First-principles data

PtNiSi2 (space group Pmn21), under 3 GPa pressure; DFT (PBEsol); DOS within ~0.2 eV of EF: 0.273 states/eV per atom
MgBeZn2S4 (space group R3m); PET-MAD-S 1.6 (machine-learned potential); formation energy: -1.19 eV atom⁻¹
Ni4AgCuSn2 (space group R-3m), +1.5% (10-10) biaxial strain; DFT (PBE); atomic volume: 14.3 Å3/atom
zinc-blende CdS (space group F-43m), -1% biaxial strain in the (110) plane; DFT (PBEsol); calculated bandgap energy: 0.99 eV; vs experimental value: unstrained CdS (zincblende, F-43m): band gap = 2.4 eV (300 K, direct)
ZnHgSTe (space group Pmm2); PET-OMat-S+D3(BJ) (machine-learned potential); atomic volume: 26.8 Å3/atom
GaAl3O6 (space group Cm), -1.5% biaxial strain in the (001) plane; DFT (PBEsol); calculated bandgap energy: 3.95 eV; vs experimental value: GaAl3O6 (alloy, R-3c): band gap = 7.88 eV (film, XPS energy-loss onset)
ReNCl4 (space group I4); r²SCAN+rVV10; a-axis length: 8.185 angstrom; lattice parameter c: 4.014 angstrom; crystal density: 4.224 g/cc; mean distance to the closest neighbouring atom: 2.088 angstrom; minimum distance from Re to its nearest neighbors: 1.676 angstrom; maximum first-shell bond length around rhenium: 1.676 angstrom; vs experimental value: a = 8.267, c = 4.051 Å (crystal structure determination)
Ti3Ru5 (space group Im-3m), lattice parameters set to Ti3Fe5 values; DFT (PBE); net magnetic moment μ: 0.12 μB/atom
ZrO2 (space group P42/nmc), +0.5% uniaxial strain along [001]; DFT (PBE); atomic volume: 11.5 Å3/atom; vs experimental value: unstrained ZrO2 (P42/nmc): volume = 11.16 Å³/atom (diffraction)
ReVS4 (space group P-3m1); r²SCAN+rVV10; DOS within ~0.4 eV of EF: 0.503 states/eV per atom; spin polarisation near the Fermi level: 0.57 %; maximum site-projected spin moment: 0.835 μB
Ba2CoNiSe4 (space group P4mm); SevenNet-l3i5 (machine-learned potential); lowest Γ-point phonon frequency excluding acoustic modes (imaginary reported as negative): 28.97 cm⁻¹
MoTiSe3Te, nanosheet; DFT (PBEsol) (remark: doubtful); work function Φ: 4.65 eV
CuFeCl4, nanosheet; DFT (PBEsol); net magnetic moment μ: 0.83 μB/atom
rutile MgF2; DFT (PBE); lowest Γ-point phonon frequency excluding acoustic modes (imaginary reported as negative): 90.75 cm⁻¹; mean electronic dielectric constant ε∞: 1.971; vs experimental value: electronic permittivity = 1.91 (rutile)
NaMoSO (space group R3m); DFT (r2SCAN); formation energy: -1.24 eV atom⁻¹
CuO (space group P42/mmc), shear strain of +3% between the [110] and [001] directions; DFT (PBEsol); DOS within ~0.2 eV of EF: 0.546 states/eV per atom; average electron speed at the Fermi level: 3.028 10⁵ m/s; energy relative to the unstrained structure: 0.039 meV/atom; shearing stress: 0.034 GPa
Fe3Ni3O8 (space group Imm2); DFT (PBEsol) (remark: doubtful); atomic volume: 9.4 Å3/atom
TiNbCo4 (space group F-43m), +1.5% biaxial strain in the (110) plane; revPBE; DOS within ~0.2 eV of EF: 1.547 states/eV per atom
CsPbBr3 (space group Pm-3m), on the lattice of CsPbI3; DFT (PBEsol); isotropic Poisson ratio (VRH): 0.199; polycrystalline longitudinal sound velocity: 1.960 km s⁻¹; polycrystalline transverse sound velocity: 1.202 km s⁻¹; Debye temperature ΘD from the average sound velocity: 108.0 K
beta-SbO2 (space group C2/c), uniaxial strain ε = +0.8% along [001]; DFT (PBEsol); conduction-band effective mass: 0.79 mₑ
chalcopyrite AgAlSe2 (space group I-42d), +3% biaxial strain in the (110) plane; PBE+D3(BJ); lowest Γ-point phonon frequency excluding acoustic modes (imaginary reported as negative): 24.63 cm⁻¹
InS (space group P63/mmc), initial structure: NiAs type; LDA (VWN); total density of states (TDOS) at EF: 0.315 states/eV per atom; average electron speed at the Fermi level: 7.401 10⁵ m/s
PbSnO3 (space group P4mm); DFT-LDA (remark: doubtful); direction-averaged hole mass mh (harmonic mean): 1.624 mₑ
LiNbBr6 (space group R-3); SevenNet-l3i5 (machine-learned potential); formation energy: -1.09 eV atom⁻¹
ordered Li3P0.5As0.5 (space group P-6m2); DFT (PBE); crystal density: 1.999 g/cc; mean distance to the closest neighbouring atom: 2.496 angstrom; a-axis length: 4.296 angstrom; lattice parameter c: 7.670 angstrom; average first-shell bond length around the Li site: 2.715 angstrom
NbSSe (space group R3m), under biaxial strain of +1.6% in the (0001) plane, other dimensions fixed; DFT-LDA; calculated bandgap energy: 0.00 eV
wurtzite CdSe (space group P63mc); PBEsol+D3(BJ) (remark: without LO-TO splitting); highest phonon wavenumber at q = 0 (without LO–TO splitting): 196 cm⁻¹
KNaTiO3 (space group C2/c), uniaxial strain ε = -3% along [010]; GLLB-SC; calculated bandgap energy: 6.16 eV
spinel MgGa2O4, under 10 GPa pressure; GLLB-SC; calculated Eg (direct): 6.614 eV
MoVS4 (space group P-6m2); DFT-LDA; net magnetic moment μ: 0.07 μB/atom
fluorite-type PtAl2 (space group Fm-3m); MS2; formation energy: -0.86 eV atom⁻¹; vs experimental value: formation enthalpy = -252 kJ/mol (quoted from the de Boer and Pretorius compilations)
ordered Hf0.5Ti0.5SeTe, nanosheet, lattice parameters set to HfZrSe2Te2 values; DFT (PBEsol) (remark: doubtful); DOS within ~0.2 eV of EF: 0.244 states/eV per atom